Calculated properties

| Crystal | Symmetry | Case | Functional | Volume [Å³ per atom] | experiment |
|---|---|---|---|---|---|
| Ba$_2$AuO$_2$Br | #166 | - | DFT (PBEsol) | 26 | - |
| MgAu$_3$ | #139 | - | hybrid DFT (HSE06) | 17 | MgAu3 (Cmcm): volume = 16.92 Å³/atom (diffraction) |
| LiI | #194 | - | DFT-LDA | 29 | LiI (Fm-3m): volume = 27.00 Å³/atom (diffraction) |
| PbSe$_2$ | #140 | - | LC-ωPBE | 26 | - |
| Cu2AgZn | Pm | - | PET-OMAD-S (machine-learned potential) | 13 | - |
| ordered Ta$_{0.5}$Nb$_{0.5}$W$_2$ | #35 | - | MACE-MPA-0 (machine-learned potential) | 17 | - |
| Zr$_4$AsC$_2$S | #187 | - | revTPSS | 16 | - |
| Pb3SSeTe | I4mm | - | DFT (r2SCAN) | 31 | - |
| V$_3$GaO$_8$ | #8 | -1.2% uniaxial strain along [010] | DFT (r2SCAN) | 11 | - |
| Li$_3$TaSe$_3$S | #8 | - | DFT (PBEsol) | 24 | - |
| Au$_3$Cu$_2$Sn | #155 | - | DFT (PBEsol) | 18 | - |
| HfTa2N | P4/nmm | at 6 GPa | DFT (PBEsol) | 14 | - |